Computed values

GGA-PBEsol predicts that a TaNSe(010) slab (P21/c, #14) (t_film = 11.5 Å) has an electron affinity χ of 5.86 eV.
rev-vdW-DF2 predicts that TiSiO4 (Pmc21) has a calculated band gap of 3.65 eV.
GGA-PBE predicts that Zr3TeS2 (R32) (remark: doubtful: differences from other cells or methods may come from unequal k-meshes, smearings or other settings) has a bulk modulus B of 116 GPa.
GGA-PBE gives a neutral vacant tin site (site 1 of 3) in hafnium tin oxide HfSn3O8 (Pmmm, #47) (24-atom supercell, elemental reference states) a ΔE_f of 11.70 eV.
GGA-PBEsol predicts that a neutral zirconium-on-hafnium antisite (site 1 of 2) in hafnium zirconium oxide Hf3ZrO8 (Pmm2, #25) (supercell size: 24 atoms) has a calculated maximum bandgap in the neighbourhood of the Fermi energy of 4.210 eV and a calculated HOMO-LUMO gap of 4.210 eV.
GGA-PBEsol predicts that a MnP-type palladium monogermanide(010) slab (t_film = 5.4 Å) has a surface energy γ of 1.30 J/m2.
GGA-PBEsol gives Li2MnSiO4 (Fmm2) a unit-cell edge length a of 6.239 Å, a b-axis length of 6.248 Å and a c of 8.500 Å.
PBE0 gives CuAu-ordered AlInAs2 (P-4m2) (remark: doubtful: it includes the strain energy of another functional's geometry) a mixing energy relative to InAs and AlAs in the F-43m structure of 13.16 meV per atom.
GGA-PBEsol predicts that a Ge5Sn(100) slab (I-4m2, #119) (H-passivated thin film, t = 8.2 Å) has an E_vac − E_VBM of 4.35 eV.
When AlGaO3 (alloy, R-3c) is measured, the band gap is 6.45 eV (film, XPS energy-loss onset). GGA-PBE predicts that a β-AlGaO3(100) slab (t_film = 17.7 Å) has a calculated band gap of 3.29 eV.
GGA-PBEsol gives GaAl3PSb3 (Cm) a unit-cell edge length a of 14.01 Å, a b-axis length of 4.231 Å, a c of 7.323 Å, a density of 4.252 g/cm³, an average nearest-neighbor distance of 2.519 Å and a β angle of the conventional unit cell of 100.1 °.
GGA-PBE predicts that the (101) surface of lanthanum manganese silicide LaMn2Si2 (I4/mmm, #139) (t_film = 11.1 Å) has a magnetic moment of 0.88 μ_B/atom.